Computed values

| Crystal | Space group | System | Functional | Remark | Volume [A^3/atom] | measured |
|---|---|---|---|---|---|---|
| GaAlP$_2$ | P-4m2 | - | GGA-PBEsol | - | 20.3 | - |
| Al$_2$GaPN$_2$ | Cm | - | GGA-PBE | - | 13.9 | - |
| AlSc$_3$N$_4$ | R-3m | - | LDA | - | 10.2 | - |
| InOF | R-3m | - | GGA-PBEsol | - | 11.9 | InOF (Fddd): volume = 12.48 Å³/atom (diffraction) |
| rock salt CaS | - | external pressure of 4 GPa | SevenNet-l3i5 (machine-learned potential) | - | 22.0 | CaS (Fm-3m) at ambient pressure: volume = 23.03 Å³/atom (diffraction) |
| AlB$_3$N$_4$ | P-4m2 | (100) plane strained biaxially by -2.25% | PBE+D3(BJ) | - | 6.6 | - |
| zinc blende AlP | - | - | GGA-PBEsol | - | 20.4 | - |
| OsSi | Pm-3m | - | optB88-vdW | - | 13.0 | OsSi (P213): volume = 13.22 Å³/atom (diffraction) |
| rock salt ZrN | - | - | GGA-PBE | - | 12.1 | volume = 11.99 Å³/atom (diffraction) |
| BN | P-6m2 | (0001) plane strained biaxially by -1% | GFN1-xTB (tight binding) | - | 9.1 | unstrained BN (F-43m): volume = 5.91 Å³/atom (diffraction) |
| AuTa | P4/mmm | - | GGA-PBE | - | 17.5 | - |
| TiP-type ZrAs | - | external pressure of 4 GPa | GGA-PBEsol | - | 19.3 | ZrAs (P63/mmc) at ambient pressure: volume = 20.16 Å³/atom (diffraction) |
| O3-RhNaO$_2$ | - | - | PET-MAD-S 1.6 (machine-learned potential) | - | 10.6 | volume = 10.75 Å³/atom (diffraction) |
| GaAlSb2 | P-4m2 | at 6 GPa | PET-OMAD-S+D3(BJ) (machine-learned potential) | - | 25.5 | - |
| Cu$_3$InY$_2$O$_6$ | C2/m | - | GGA-PBEsol | - | 14.7 | - |
| CaGe | Cmcm | - | r²SCAN | - | 24.6 | - |
| TiSiC$_2$ | P-4m2 | (110) plane strained biaxially by +2% | PET-OMat-S (machine-learned potential) | - | 12.1 | - |
| TiSi$_2$ | Fm-3m | - | LAK | - | 17.7 | TiSi2 (Fddd): volume = 14.14 Å³/atom (diffraction) |
| InLu$_2$N$_3$ | P-3m1 | - | GGA-PBEsol | - | 12.9 | - |
| GaSrSiH | P3m1 | - | GGA-PBE | - | 19.0 | volume = 19.00 Å³/atom (diffraction) |
| tetragonal Pt$_2$Si | - | external pressure of 1.5 GPa | SevenNet-l3i5 (machine-learned potential) | doubtful: this method may have relaxed the cell to another structure than the given one | 15.7 | Pt2Si (I4/mmm) at ambient pressure: volume = 15.49 Å³/atom (diffraction) |
| Sn3PbTe4 | Pm-3m | - | GGA-PBEsol | - | 31.6 | - |
| rock-salt LaS | Fm-3m | at 1 GPa | r²SCAN | - | 25.2 | LaS (Fm-3m) at ambient pressure: volume = 25.08 Å³/atom (diffraction) |
| Y$_2$C | R-3m | (0001) plane strained biaxially by -2% | GGA-PBE | - | 22.3 | unstrained Y2C (R-3m): volume = 22.71 Å³/atom (diffraction) |
| Zn$_2$CaP$_2$ | P-3m1 | - | GGA-PBE | - | 19.4 | volume = 19.31 Å³/atom (diffraction) |
| B2 RuZr | - | - | WC | - | 17.0 | volume = 17.16 Å³/atom (diffraction) |
| AlIn$_2$N$_3$ | P-3m1 | +2.4% axial strain in the [0001] direction | PET-MAD-S 1.6 (machine-learned potential) | - | 11.3 | - |
| zinc-blende CdTe | F-43m | - | LDA | - | 32.8 | volume = 34.01 Å³/atom (diffraction) |
| AlLaGe | I4$_1$md | external pressure of 1 GPa | GGA-PBEsol | - | 22.5 | AlLaGe (I41md) at ambient pressure: volume = 23.23 Å³/atom (diffraction) |
| Zn$_2$SSe | P-4m2 | (001) plane strained biaxially by +3% | LDA | - | 20.6 | - |
| rock salt SnTe | - | external pressure of 1.5 GPa | GGA-PBEsol | - | 30.1 | SnTe (Fm-3m) at ambient pressure: volume = 31.55 Å³/atom (diffraction) |
| beta-cristobalite SiO2 | I-42d | at 2 GPa | GGA-PBEsol | - | 13.9 | SiO2 (P3221) at ambient pressure: volume = 12.54 Å³/atom (diffraction) |